Compound; Space group; Case; Functional; Remark; Result; measured
Sn3Si7; Cm; -; r²SCAN; -; "lattice constant a 13.54 Å; lattice constant b 4.078 Å; lattice constant c 9.997 Å; density 3.815 g/cm³; mean distance to the nearest neighbour 2.425 Å; β of the conventional cell 119.4 °"; -
face-centered cubic Ar; -; at p = 2 GPa; HSE06+D3; -; "lattice constant a 4.978 Å; density 2.151 g/cm³; mean distance to the nearest neighbour 3.520 Å; shortest distance from Ar to its first shell of neighbours 3.520 Å; longest distance from Ar to its first shell of neighbours 3.520 Å; change in volume -27.70 %"; "Ar (fcc, Fm-3m) at ambient pressure: a = 5.31 Å (4 K); Ar (solid, Fm-3m) at ambient pressure: density 1656 kg/m³, or 1.656 g/cm³ (solid just below freezing point)"
ScTi4In5; P4/mmm, no. 123; -; PBEsol; -; "lattice constant a 2.993 Å; lattice constant c 21.18 Å; density 7.094 g/cm³; mean distance to the nearest neighbour 2.968 Å"; -
AuCoO2; R-3m, no. 166; -; r²SCAN; -; "lattice constant a 2.887 Å; density 10.88 g/cm³; mean distance to the nearest neighbour 1.962 Å"; -
C4H10O; P1, no. 1; -; rVV10; doubtful; "lattice constant a 4.988 Å; lattice constant b 5.442 Å; lattice constant c 8.727 Å"; a = 5.101, b = 5.531, c = 9.032 Å (110 K, powder X-ray diffraction, on the paper's own axes)
N3Cl; Cmc21, no. 36; at p = 4 GPa; HSE06+D3; -; "lattice constant a 5.313 Å; lattice constant b 11.21 Å; lattice constant c 3.856 Å; density 2.240 g/cm³; mean distance to the nearest neighbour 1.301 Å"; -
Y4HfRh5; P4/mmm, no. 123; -; r²SCAN; -; "lattice constant a 3.337 Å; lattice constant c 17.40 Å; density 8.984 g/cm³; mean distance to the nearest neighbour 2.887 Å; shortest distance from Hf to its first shell of neighbours 2.796 Å; longest distance from Hf to its first shell of neighbours 2.796 Å"; -
Zr3Pd2NiAl3; P-62m; -0.5% uniaxial strain along [11-20]; r²SCAN; -; "lattice constant a 7.069 Å; lattice constant c 3.553 Å; density 6.777 g/cm³; mean distance to the nearest neighbour 2.634 Å; shortest distance from Ni to its first shell of neighbours 2.462 Å; longest distance from Ni to its first shell of neighbours 2.465 Å"; -
Ga4Al4Sb5As3; P3m1, no. 156; biaxial ε∥ = -0.75%, (11-20) plane; r²SCAN; -; "lattice constant a 4.196 Å; lattice constant c 27.59 Å; density 4.788 g/cm³; mean distance to the nearest neighbour 2.549 Å; shortest distance from As to its first shell of neighbours 2.458 Å; longest distance from As to its first shell of neighbours 2.546 Å"; -
La3IrNi2Pb3; P-62m, no. 189; biaxial ε∥ = -0.75%, (0001) plane; r²SCAN; -; "lattice constant a 7.560 Å; lattice constant c 4.251 Å; density 10.64 g/cm³; mean distance to the nearest neighbour 2.932 Å; shortest distance from Ir to its first shell of neighbours 2.889 Å; longest distance from Ir to its first shell of neighbours 3.093 Å"; -
Pm2O3; P-3m1, no. 164; -; PBEsol; -; "lattice constant a 3.785 Å; lattice constant c 5.908 Å; density 7.653 g/cm³; mean distance to the nearest neighbour 2.346 Å"; a = 3.802, c = 5.954 Å (hexagonal A-type), density 7.49 g/cm³ (A-form (hexagonal))
V11Mo; Immm; -0.75% uniaxial strain along [010]; r²SCAN; -; "lattice constant a 4.229 Å; lattice constant b 5.946 Å; lattice constant c 12.79 Å; density 6.775 g/cm³; mean distance to the nearest neighbour 2.559 Å; shortest distance from V to its first shell of neighbours 2.536 Å"; -
KNaSr2Cl6; R3, no. 146; -; HSE06; -; "lattice constant a 7.451 Å; lattice constant c 19.75 Å; density 2.361 g/cm³; mean distance to the nearest neighbour 2.894 Å; shortest distance from Cl to its first shell of neighbours 2.870 Å; longest distance from Cl to its first shell of neighbours 3.249 Å"; -
CoPd2Ni2; I4mm, no. 107; -; PBEsol; -; "lattice constant a 2.621 Å; lattice constant c 17.77 Å; density 10.59 g/cm³; mean distance to the nearest neighbour 2.524 Å"; -
Ti2Pd3NiGe3; Amm2, no. 38; biaxial ε∥ = -0.75%, (001) plane; r²SCAN; -; "lattice constant a 3.679 Å; lattice constant b 11.21 Å; lattice constant c 6.562 Å; density 8.492 g/cm³; mean distance to the nearest neighbour 2.534 Å; shortest distance from Ni to its first shell of neighbours 2.497 Å"; -
Mg3S2Te; P-3m1; -3% uniaxial strain along [11-20]; HSE06; -; "lattice constant a 3.841 Å; lattice constant c 19.00 Å; density 3.692 g/cm³; mean distance to the nearest neighbour 2.672 Å; shortest distance from Mg to its first shell of neighbours 2.616 Å; longest distance from Mg to its first shell of neighbours 2.870 Å"; -